| formula | space group | case | theory | remark | result | experimental value |
|---|---|---|---|---|---|---|
| MoTaN₂Br₂ | P-6m2, #187 | - | PBE+D3(BJ) | - | density of states within about 0.2 eV of the Fermi level 0.481 states/eV per atom | - |
| cubic perovskite barium zirconate | - | - | TASK | doubtful | hole mass (harmonic mean over directions) 1.271 m_e | - |
| Zn₂HgCd₃Se₆ | P3m1, #156 | (0001) biaxial strain, ε = +1.5% | PET-MAD-S 1.6+D3(BJ) (machine-learned potential) | - | energy relative to the unstrained cell 3.008 meV/atom; mean in-plane stress, positive in tension 1.223 GPa | - |
| yttrium oxide | P2₁/m, #11 | - | PBEsol | - | formation energy -3.63 eV per atom | Y2O3 (C-type, Ia-3): formation enthalpy = -1905 kJ/mol |
| PtHfSe₃Te | - | 2D form, biaxial in-plane strain ε = +1.6% | PET-MAD-S 1.6 (machine-learned potential) | - | energy relative to the unstrained cell 3.958 meV/atom; mean in-plane stress, positive in tension 0.971 N/m | - |
| VLiCs₂O₄ | Cmc2₁, #36 | (001) biaxial strain, ε = +1% | PBEsol | - | calculated band gap 3.99 eV | unstrained VLiCs2O4 (orthorhombic Cmc21): band gap = 3.7 eV (powder, UV-vis-NIR diffuse reflectance) |
| PtNi | Pm-3m, #221 | with the lattice vectors of NiHg | PBEsol | without LO-TO splitting | highest zone-center phonon frequency 135 cm⁻¹ | - |
| Zr₃GeO₈ | I-42m, #121 | (001) biaxial strain, ε = -0.8% | HSE06@PBE | - | calculated band gap 6.10 eV | - |
| VGeO₄ | Cmmm, #65 | - | MS2 | - | density of states within about 0.2 eV of the Fermi level 0.218 states/eV per atom; spin polarisation near the Fermi level 100 %; largest spin moment on one atom 1.039 μB | - |
| MnSnSe3 | R3 | no spin | PBEsol | doubtful: it includes the strain energy of another functional's geometry | energy relative to the ferromagnetic start 619.7 meV per Mn atom | - |
| cadmium gallate spinel | - | - | SevenNet-0 (machine-learned potential) | - | formation energy -1.67 eV per atom | formation enthalpy = -324.1 kcal/mol (298 K) |
| MoGeO₄ | Cmmm, #65 | - | SevenNet-0 (machine-learned potential) | doubtful: it relaxed to a cell whose proportions differ from the given one's by over 8% | bulk modulus 204 GPa | - |